Calculated properties

PET-OMat-S (machine-learned potential) run on Si5 Sn1 in P3m1, trigonal finished: lowest zone-center optical phonon frequency (negative if imaginary) = 66.14 cm⁻¹
DFT (PBEsol) run on GaAlP2 in P3m1, +2% uniaxial strain along [1-100], other dimensions held finished: average nearest-neighbor distance ⟨d_NN⟩ = 2.376 Å, minimum first-shell distance around Ga = 2.377 Å, largest Ga–ligand distance in the first coordination shell = 2.390 Å
HSE06 hybrid DFT run on K1 La1 O6 Zr2 in I-42m, tetragonal, at p = 3 GPa finished: calculated direct band gap = 5.535 eV
r2SCAN meta-GGA run on Ge3Si in R3m finished: formation energy per atom = 0.0 eV atom⁻¹
SevenNet-0 (machine-learned potential) run on Nb1 O4 Y1 in P-1, triclinic finished: mean atomic volume = 13 Å3/atom; vs lab value: Nb1 O4 Y1 (C2/c): volume 12.22 Å³/atom (diffraction)
SevenNet-l3i5 (machine-learned potential) run on N3 Nb2 Zr1 in C2/m, monoclinic finished: formation energy per atom = -1.2 eV atom⁻¹
DFT (PBE) run on TiTaO4 in I-4m2, +1% uniaxial strain along [100] finished: magnetic moment per atom = 0.1 μB per atom
DFT (PBE) run on TiTa2V5C4 in P3m1, -4.5% biaxial strain in the (0001) plane, other dimensions held finished: calculated E_gap = 0.0 eV
MACE-MPA-0+D3(BJ) (machine-learned potential) run on Nb1 O8 Sc2 Ta1 in P2, monoclinic finished: formation energy per atom = -3.3 eV atom⁻¹
rev-vdW-DF2 run on B2 S3 in R-3c, rhombohedral finished: hole effective mass m_h* harmonically averaged over directions = 0.555 m0
SevenNet-0 (machine-learned potential) run on Cr1 Ge2 Si2 W1 in Amm2, orthorhombic, (001) in-plane biaxial strain of +1% finished: E_strain = 2.151 meV atom⁻¹, average of the two in-plane principal stresses (tension taken as positive) = 2.486 GPa
DFT (PBEsol) run on Al1 O4 Ta1 in Pbcn, orthorhombic, (010) in-plane biaxial strain of +0.5% finished: lattice parameter along the a axis = 4.497 Å, unit-cell parameter b = 11.25 Å, c = 4.791 Å, density = 7.450 g/cc, average nearest-neighbor distance ⟨d_NN⟩ = 1.896 Å, minimum first-shell distance around Ta = 1.922 Å; vs lab value: Al1 O4 Ta1 (Pbcn): a = 4.473, b = 11.308, c = 4.775 Å (diffraction, on the paper's own axes); unstrained Al1 O4 Ta1 (alumotantite, Pbcn): density 7.47 g/cm³
DFT-LDA run on Hg1 S2 Zn1 in R3m, rhombohedral finished: density = 6.350 g/cc, average nearest-neighbor distance ⟨d_NN⟩ = 2.352 Å, lattice parameter along the a axis = 3.916 Å, c = 19.50 Å, mean distance d_avg of the 4 nearest atoms from the S site = 2.417 Å
DFT-LDA run on C2 Mo1 Zr1 in P3m1, trigonal (remark: doubtful: it includes the strain energy of another functional's geometry) finished: formation energy per atom = 0.0 eV atom⁻¹
PBEsol+U run on Cl2 Cu1, freestanding sheet, in-plane uniaxial ε = +3%, ⊥ shortest lattice translation (remark: doubtful: it relaxed to a cell whose proportions differ from the given one's by over 8%) finished: E_vac − E_VBM = 7.0 eV
DFT (PBEsol) run on B1 N1, freestanding sheet, biaxially strained in plane by +1.6% finished: average nearest-neighbor distance ⟨d_NN⟩ = 1.469 Å, thickness between the outermost atoms = 0.000 Å, minimum first-shell distance around N = 1.469 Å, largest N–ligand distance in the first coordination shell = 1.469 Å
r2SCAN meta-GGA run on Hf1 O3 Pd1 in R-3, rhombohedral, +2% strain applied along the [0001] axis finished: density of states within about 0.2 eV of the Fermi energy = 1.041 states/eV per atom, E_strain = 1.924 meV atom⁻¹, σ (uniaxial, tension positive) = 2.552 GPa
PET-OMAD-S (machine-learned potential) run on Mo1 Te4 Zr1 in P-6m2, hexagonal (remark: doubtful: it includes the strain energy of another functional's geometry) finished: formation energy per atom = -0.5 eV atom⁻¹
DFT (PBEsol) run on Al3 Ga2 N7 Sc2 in Cm, monoclinic finished: formation energy per atom = -1.2 eV atom⁻¹
DFT (PBE) run on O6 Pb2 Ti1 Zr1 in Pmm2, orthorhombic, (010) in-plane biaxial strain of +2.4% finished: largest Ti–ligand distance in the first coordination shell = 2.107 Å, lattice strain perpendicular to the (010) planes = -1.596 %
DFT (PBEsol) run on Mg1 O4 V2 in I4_1/amd, tetragonal, (001) in-plane biaxial strain of -0.5% finished: lattice strain perpendicular to the (001) planes = 0.641 %
MACE-MPA-0 (machine-learned potential) run on Hf1 O4 Zr1 in P-4m2, tetragonal, (110) in-plane biaxial strain of -0.5% finished: E_strain = 0.718 meV atom⁻¹, average of the two in-plane principal stresses (tension taken as positive) = -2.016 GPa
DFT-LDA run on L12 TiPt3 in Pm-3m, cubic finished: mean atomic volume = 15 Å3/atom; vs lab value: volume 14.80 Å³/atom (diffraction)
DFT (PBEsol) run on Cr1 F3 in R-3c, rhombohedral finished: mean atomic volume = 12 Å3/atom
GFN1-xTB (tight binding) run on FeSi-type CoSi, (111) in-plane biaxial strain of +2.4% finished: lowest zone-center optical phonon frequency (negative if imaginary) = 151.3 cm⁻¹
r2SCAN meta-GGA run on Nb3 W2 in Fmmm, orthorhombic finished: mean atomic volume = 17 Å3/atom
DFT (PBE) run on C3 N3 Nb1 Ti5 in P3m1, trigonal, -1% strain applied along the [1-100] axis finished: density of states within about 0.4 eV of the Fermi energy = 0.332 states/eV per atom, E_strain = 1.453 meV atom⁻¹, σ (uniaxial, tension positive) = -4.612 GPa
r2SCAN meta-GGA run on Nb1 Ta1 W2 in P2/m, monoclinic, (001) in-plane biaxial strain of -0.8% finished: density of states within about 0.2 eV of the Fermi energy = 0.706 states/eV per atom, average electron speed at the Fermi level = 5.668 10⁵ m/s, average of the two in-plane principal stresses (tension taken as positive) = -2.041 GPa
r2SCAN meta-GGA run on Br1 K1 O4 in I4_1/a, tetragonal finished: electron band mass = 0.86 m0
r2SCAN meta-GGA run on CrB-type HfAl in Cmcm finished: lowest zone-center optical phonon frequency (negative if imaginary) = 92.06 cm⁻¹
DFT (PBEsol) run on Al2 C1 N1 Ti4 in P-3m1, trigonal, -0.5% strain applied along the [1-100] axis finished: mean transverse normal strain = 0.099 %
DFT (PBEsol) run on Mg1 O3 Zn2 in C2/m, monoclinic, (001) in-plane biaxial strain of +0.75% finished: mean atomic volume = 10 Å3/atom